First-principles data

According to PBEsol, Zn4TeSe2S [#111] has a calculated energy band gap of 1.00 eV.

According to PBEsol, the ZrNbN2(11-20) surface [#187] (t_film = 4.6 Å) has a calculated energy band gap of 0.00 eV.

According to PBEsol, the Na2S(001) surface [#62] (t_film = 12.5 Å) has a calculated energy band gap of 1.91 eV.

At the PBEsol level, the In3GaTe4(010) surface [#2] (t_film = 7.0 Å) shows a calculated energy band gap of 0.00 eV.

According to HSE06, the RuAs4(010) surface [#14] (t_film = 7.6 Å) has a calculated energy band gap of 0.42 eV.

According to HSE06@PBE, Ge2BiSbS5 [#8] has a calculated energy band gap of 0.78 eV.

According to HSE06@PBE, the Cd2HgSTe2(010) surface [#44] (t_film = 6.7 Å) has a calculated energy band gap of 1.47 eV.

According to PBE+SOC, Ba3SrF4Cl4 [I4mm] has a calculated energy band gap of 5.92 eV.

At the PBEsol level, ZnCdGa4O8 [F-43m] shows a calculated energy band gap of 1.98 eV.

In experiments on C (graphene, P6/mmm), the band gap is 0.0 eV (monolayer). According to HSE06, a sheet of C [#69] (thickness of 5 layers) has a calculated energy band gap of 0.00 eV.

According to LDA, the (0001) surface of D019 Ti3In [P63/mmc] (9.5 Å film) has a calculated energy band gap of 0.00 eV.

When bulk BPS4 (alloy, Ibam) is measured, the band gap is 3.3 eV (UV-vis-NIR spectroscopy). According to PBE0@PBE, the (100) surface of BPS4 [I-4] (13.2 Å film) has a calculated energy band gap of 3.86 eV.

According to PBEsol, the (11-20) surface of Sn3Si [P3m1] (8.8 Å film, hydrogen-capped) has a calculated energy band gap of 1.12 eV.

According to PBEsol, Pd3PtGe2Si2 [Pm] has a calculated energy band gap of 0.00 eV.

As measured, bulk HfO2 (monoclinic, P21/c) has a band gap of 5.7 eV. According to PBE0@PBE, the HfO2(100) surface [#137] (t_film = 10.8 Å) has a calculated energy band gap of 6.37 eV.

Measurements on bulk Cu2GeS3 (Cc) find a band gap of 1.59 eV (exciton photoluminescence). According to PW91, the monoclinic Cu2GeS3(010) surface (t_film = 16.7 Å) has a calculated energy band gap of 0.45 eV.